Calculations on ZrRb<sub>2</sub>I<sub>3</sub>Br<sub>3</sub> (No. 166) (at 2 GPa) with DFT (r2SCAN) yield an atomic volume of 36 A^3/atom. With DFT (PBEsol), we obtain for Ga<sub>3</sub>CuPd<sub>4</sub>La<sub>2</sub> (No. 115) an atomic volume of 19 A^3/atom. With r²SCAN+rVV10, we obtain for Ni<sub>5</sub>Ag<sub>2</sub> (No. 139) an atomic volume of 12 A^3/atom. Calculations on AgSr<sub>5</sub> (No. 123) (+1% biaxial strain in the (100) plane) with PET-MAD-S 1.6 (machine-learned potential) yield an atomic volume of 47 A^3/atom. Calculations on Mg6Zr3Sc5 (Amm2) (Amm2 order with 25% unlike pairs) with DFT (r2SCAN) yield an atomic volume of 23 A^3/atom. Calculations on NaSeO<sub>2</sub>F (No. 11) with DFT (PBEsol) yield an atomic volume of 15 A^3/atom. With MACE-MPA-0 (machine-learned potential), we obtain for Al<sub>3</sub>PtY<sub>4</sub> (No. 25) (-1.5% biaxial strain in the (010) plane) an atomic volume of 24 A^3/atom. With vdW-DF, we obtain for ZnMo<sub>2</sub>C (No. 166) an atomic volume of 14 A^3/atom. With MACE-MPA-0 (machine-learned potential), we obtain for Co<sub>3</sub>V<sub>2</sub>Ti<sub>3</sub> (No. 71) an atomic volume of 13 A^3/atom. With rVV10, we obtain for C<sub>10</sub>H<sub>4</sub>O<sub>2</sub>Se<sub>4</sub> (No. 2) (remark: doubtful: the cell isn't fully relaxed) an atomic volume of 14 A^3/atom. With MACE-MPA-0 (machine-learned potential), we obtain for MnV<sub>3</sub>Zn<sub>2</sub>O<sub>8</sub> (No. 166) (+0.75% biaxial strain in the (0001) plane) an atomic volume of 11 A^3/atom. Calculations on nitronium nitrate (N<sub>2</sub>O<sub>5</sub>) (No. 194) with r²SCAN+D3(BJ) yield an atomic volume of 11 A^3/atom. In experiments on it, the volume is 11.89 Å³/atom (diffraction). With DFT (PBEsol), we obtain for HgLi<sub>2</sub>SiS<sub>2</sub>Se<sub>2</sub> (No. 5) an atomic volume of 22 A^3/atom. Calculations on C<sub>16</sub>H<sub>12</sub>Se<sub>2</sub> (No. 4) with r²SCAN+D3(BJ) yield an atomic volume of 11 A^3/atom. Calculations on Bi<sub>2</sub>Sc<sub>6</sub>SbTe<sub>3</sub> (No. 12) (-3% biaxial strain in the (001) plane) with DFT (r2SCAN) yield an atomic volume of 25 A^3/atom. Calculations on VNbF<sub>6</sub> (No. 225) with DFT (PBEsol) (remark: not the ground state) yield an atomic volume of 16 A^3/atom. With PET-OMat-S (machine-learned potential), we obtain for Co3Ni4 (R3) an atomic volume of 11 A^3/atom. With DFT (r2SCAN), we obtain for Hg<sub>7</sub>Se<sub>6</sub>Te (No. 160) (at 1.5 GPa) an atomic volume of 30 A^3/atom. Calculations on AuCdTi<sub>4</sub> (No. 59) with hybrid DFT (HSE06) (remark: doubtful: it relaxed to a cell whose proportions differ from the given one's by over 8%) yield an atomic volume of 17 A^3/atom. With DFT (PBEsol), we obtain for Pd<sub>4</sub>LiSr<sub>2</sub>Sb<sub>3</sub> (No. 115) an atomic volume of 22 A^3/atom. With HSEsol, we obtain for AlAgPtRu (No. 216) (remark: doubtful) an atomic volume of 15 A^3/atom. With HISS+SOC, we obtain for Cd3Mg2Se4Te (R3m) an atomic volume of 29 A^3/atom. Calculations on SrRh2O6 (P-31m) with SevenNet-0 (machine-learned potential) yield an atomic volume of 14 A^3/atom. Calculations on MoW<sub>6</sub>Ta (No. 123) with EAM (force field) yield an atomic volume of 16 A^3/atom.